Simulation summary

formula & space group & system & method & remark & result & observed \\
\hline
Sr$_{5}$As$_{3}$ & P6$_{3}$/mcm, no. 193 & Ba atom occupying a Sr lattice site (Ba$_{\mathrm{Sr}}$) (3-fold site), 1 of 20 replaced & AM05 & - & electronic DOS in a window of about ±0.4 eV centered on the Fermi energy 0.273 states/eV per atom & - \\
Ti2TaNi2Al5 & P4/mbm & (100) surface, 4.3 Å film & PBEsol & - & E$_{vac}$ − E$_{F}$ 4.04 eV & - \\
Mg$_{6}$FeO$_{8}$ & Fm$\bar{3}$m, no. 225 & N atom occupying an O lattice site (N$_{\mathrm{O}}$) (5-fold site), 1 of 16 replaced & optB88-vdW & - & electronic DOS in a window of about ±0.4 eV centered on the Fermi energy 0.186 states/eV per atom; spin polarization near the Fermi level -96.59 %; total spin moment m$_{s}$ of the cell 5 μ_B; max. atomic spin moment m$_{s}$ 2.037 μ_B & - \\
CoAl5 & P-3m1 & (10-10) surface, 7.3 Å film & PBEsol & - & surface formation energy 1.25 J/m² & - \\
YPdGa$_{2}$Al$_{4}$ & P4/mmm, no. 123 & neutral native Y interstitial (Y$_{\mathrm{i}}$), simulation box of 32 atoms & HSEsol & - & electronic DOS in a window of about ±0.4 eV centered on the Fermi energy 0.248 states/eV per atom & - \\
Hf2TiZrO8 & I-4 & neutral Hf-on-Zr antisite, 48-atom cell & r2SCAN & - & average outward relaxation of the first-neighbor shell around the defect -0.011 Å; largest displacement of a host atom 0.011 Å & - \\
Cr$_{16}$CoNi & C2/m, no. 12 & - & PET-OMat-S (machine-learned potential) & - & K$_{0}$ 206 GPa & - \\
Co$_{5}$Si(101) surface & P4/mmm, no. 123 & t$_{film}$ = 7.4 Å & HSE06 & - & net magnetization 1.43 μ_B/atom & - \\
ScFe$_{4}$P$_{2}$(001) surface & P4$_{2}$/mnm, no. 136 & t$_{film}$ = 8.8 Å & HISS & - & calculated band gap 0.00 eV & - \\
InGa$_{5}$Al$_{2}$N$_{8}$ & P$\bar{4}$m2, no. 115 & P atom occupying a N lattice site (P$_{\mathrm{N}}$) (next to 1 Al and 3 Ga), 1 of 16 replaced & r2SCAN & - & ΔE$_{sub}$ 2.10 eV & - \\
Zn3Sn2O7 & Cmc21 & neutral Sn vacancy, 48-atom cell & HSE06 & doubtful & calculated largest eigenvalue gap in the neighborhood of the Fermi level 1.368 eV & - \\
Ta2MoAlN2 & P21/m & Zr substituting for Ta (site 1 of 2), 1 in 8 & r2SCAN & - & electronic DOS in a window of about ±0.4 eV centered on the Fermi energy 0.337 states/eV per atom & - \\
Pt8Sn & I4/mmm & - & SevenNet-l3i5 (machine-learned potential) & - & enthalpy of formation -0.15 eV/atom & - \\
chalcopyrite silver aluminum ditelluride & - & As atom occupying an Al lattice site (As$_{\mathrm{Al}}$), 1 of 8 replaced & DD-RSH-CAM & - & calculated largest eigenvalue gap in the neighborhood of the Fermi level 1.833 eV; calculated E$_{gap}$ (HOMO-LUMO) 1.833 eV & undoped AgAlTe2 (I-42d): band gap 2.27 eV (300 K, room-temperature measurement quoted from Tell et al.) \\
wadsleyite (dimagnesium silicate) & Imma, no. 74 & Bi atom occupying a Mg lattice site (Bi$_{\mathrm{Mg}}$) (site 1 of 3), 1 of 8 replaced & r2SCAN & - & total spin moment m$_{s}$ of the cell 1 μ_B; max. atomic spin moment m$_{s}$ 0.183 μ_B & - \\
CrRh$_{8}$ & - & slab model of the (100) surface, around 8 Å thick, {110} surface in the parent cubic setting, substitutional Ir on the outermost Rh sites & PBEsol & - & electronic DOS in a window of about ±0.2 eV centered on the Fermi energy 1.266 states/eV per atom & - \\
Ti$_{2}$AgAl$_{3}$ & P3m1, no. 156 & Mn atom occupying a Ti lattice site (Mn$_{\mathrm{Ti}}$) (site 2 of 2), 1 of 8 replaced & r2SCAN & - & ΔE$_{sub}$ 0.08 eV & - \\
LaFe$_{2}$Si & R$\bar{3}$m, no. 166 & - & PET-OMat-S (machine-learned potential) & - & lowest zone-center optical phonon frequency (negative if imaginary) 79.96 cm^-1 & - \\
BaPtBi$_{3}$ & P1, no. 1 & La atom occupying a Ba lattice site (La$_{\mathrm{Ba}}$), 1 of 6 replaced & vdW-DF3-opt1 & doubtful: it includes the strain energy of another functional's geometry & ΔE$_{sub}$ 0.33 eV & - \\
Y$_{3}$ScIn$_{4}$ & P4/mmm, no. 123 & neutral vacancy on the Y sublattice (V$_{\mathrm{Y}}$) (14-fold site), simulation box of 32 atoms & r2SCAN & - & largest displacement of a host atom 0.219 Å & - \\
Ba2CoAgN & P4/mmm & Cl substituting for N, 1 in 6 & r2SCAN+SOC & doubtful: it includes the strain energy of another functional's geometry & ΔE$_{sub}$ -0.63 eV & - \\
ZrTi4S10 & P-3m1 & P substituting for S (site 3 of 5), 1 in 30 & r2SCAN+D3(BJ) & - & cell length a 3.467 Å; unit cell dimension c 28.25 Å; ⟨d$_{NN}$⟩ (dopant site, 3-fold coordination) 2.444 Å; per-atom volume change ΔV/V$_{0}$ -1.000 % & - \\
LaNi4Zn8 & C2/m & - & PBEsol & - & electronic DOS in a window of about ±0.4 eV centered on the Fermi energy 0.561 states/eV per atom & - \\
Ti$_{4}$AgC$_{3}$ & P6$_{3}$/mmc, no. 194 & Au atom occupying an Ag lattice site (Au$_{\mathrm{Ag}}$), doped with 25% gold & r2SCAN & - & electronic DOS in a window of about ±0.4 eV centered on the Fermi energy 0.423 states/eV per atom & - \\
Ga$_{3}$As$_{2}$Sb(110) surface & Cmc2$_{1}$, no. 36 & t$_{film}$ = 4.0 Å & LDA & - & ionization energy 5.46 eV & - \\
MnFeAl$_{2}$(100) surface & I$\bar{4}$m2, no. 119 & t$_{film}$ = 5.4 Å & MACE-MPA-0 (machine-learned potential) & - & surface formation energy 1.90 J/m² & - \\
ordered WS$_{1.5}$Se$_{0.5}$ & Pc, no. 7 & - & r2SCAN+D3(BJ) & - & cell length a 6.568 Å; cell parameter along the b axis 6.399 Å; unit cell dimension c 5.543 Å & - \\
NbPd5Zn & P4/mmm & neutral Pd-on-Zn antisite, 28-atom cell & r2SCAN+rVV10 & - & electronic DOS in a window of about ±0.4 eV centered on the Fermi energy 0.456 states/eV per atom & - \\
wolframite-type FeVO4 & P2/c & (001) surface, 4.8 Å film & r2SCAN & not the ground state & max. atomic spin moment m$_{s}$ 3.971 μ_B & - \\
D019 Fe$_{3}$Ga & - & Pt atom occupying a Fe lattice site (Pt$_{\mathrm{Fe}}$), doped with 8.33% platinum & HSE06 & - & electronic DOS in a window of about ±0.4 eV centered on the Fermi energy 0.356 states/eV per atom; spin polarization near the Fermi level -30.19 %; total spin moment m$_{s}$ of the cell 32.24 μ_B; max. atomic spin moment m$_{s}$ 3.191 μ_B & - \\
Nb$_{5}$WC$_{3}$N$_{3}$ & P3m1, no. 156 & - & r2SCAN+SOC & - & electronic DOS in a window of about ±0.4 eV centered on the Fermi energy 0.359 states/eV per atom & - \\
PtNiSi$_{2}$ & P2$_{1}$/m, no. 11 & - & SevenNet-0 (machine-learned potential) & - & K$_{0}$ 166 GPa & - \\